HSE run on CrAl2S4 (P-1) finished: highest spin magnetic moment among all atomic sites = 3.494 μ_B
HSE run on monoclinic RuRb4O4 (C2/m, monoclinic) finished: highest spin magnetic moment among all atomic sites = 1.367 μ_B
GGA-PBEsol run on tetragonal MnRbSb (P4/nmm, tetragonal) finished: highest spin magnetic moment among all atomic sites = 3.769 μ_B, magnetocrystalline anisotropy energy (positive for an easy axis) = 0.160 meV atom⁻¹, magnetocrystalline anisotropy constant K (K > 0 for an easy axis) = 0.859 MJ/m³, local orbital moment on the most magnetic species = 0.046 μ_B; vs experiment: ordered moment 4.22 μB (for Mn, at 9.9 K, by neutron diffraction)
HISS run on monoclinic americium(II) iodide (AmI2) (P2_1/c, monoclinic) finished: highest spin magnetic moment among all atomic sites = 6.740 μ_B
DFT-LDA run on hexagonal manganese carbodiimide (MnCN2) (P6_3/mmc, hexagonal) (remark: not the ground state; doubtful: it relaxed to a cell whose proportions differ from the given one's by over 8%) finished: highest spin magnetic moment among all atomic sites = 1.896 μ_B
HSE run on rhombohedral TaCr3Cu2S8 (R-3m, rhombohedral), up-up-down spin configuration finished: highest spin magnetic moment among all atomic sites = 2.724 μ_B, energy relative to the ferromagnetically initialized state = 25.50 meV per Cr atom
HSE run on cubic Cu4FeHf (F-43m, cubic) finished: highest spin magnetic moment among all atomic sites = 3.036 μ_B
PBEsol+U run on cubic nickel germanate (Ni2GeO4) (Fd-3m, cubic), +3% [110] uniaxial strain finished: highest spin magnetic moment among all atomic sites = 1.733 μ_B; vs experiment: unstrained Ni2GeO4 (spinel, Fd-3m): ordered moment 2.2 μB (for Ni, neutron diffraction)
HISS run on tetragonal ferrous fluoride (FeF2) (I4/mmm, tetragonal) finished: highest spin magnetic moment among all atomic sites = 3.719 μ_B; vs experiment: FeF2 (P42/mnm): ordered moment 4.05 μB (for Fe, at a low temperature)
HSE run on trigonal FeOsBaO6 (P-31m, trigonal) finished: highest spin magnetic moment among all atomic sites = 3.213 μ_B
HSEsol run on orthorhombic In2Mn3Si (Cmmm, orthorhombic) (remark: doubtful: the cells may differ in a second way, such as a distortion that only some of them made, so their differences needn't come from the stated change) finished: highest spin magnetic moment among all atomic sites = 4.353 μ_B
vdW-DF-C09 run on triclinic FeGe2F6 (P-1, triclinic) finished: highest spin magnetic moment among all atomic sites = 3.647 μ_B
PBEsol+U run on half-Heusler BiNiEr finished: highest spin magnetic moment among all atomic sites = 2.984 μ_B
HSE run on monoclinic NiCu2O2 (C2/c, monoclinic), udud magnetic order finished: highest spin magnetic moment among all atomic sites = 1.649 μ_B, ΔE with respect to the FM-start solution = 12.29 meV per Ni atom
r²SCAN run on monoclinic nickel(II) tungstate (NiWO4) (P2/c, monoclinic), +1.5% [010] uniaxial strain finished: highest spin magnetic moment among all atomic sites = 1.668 μ_B, strain-induced change in total energy = 1.261 meV atom⁻¹, uniaxial tensile stress (negative in compression) = 2.729 GPa; vs experiment: NiWO4 (P2/c): ordered moment 2.25 μB (for Ni, by neutron diffraction, on a single crystal)
HSE run on hexagonal plutonium trifluoride (PuF3) (P6_3/mmc, hexagonal) finished: highest spin magnetic moment among all atomic sites = 4.979 μ_B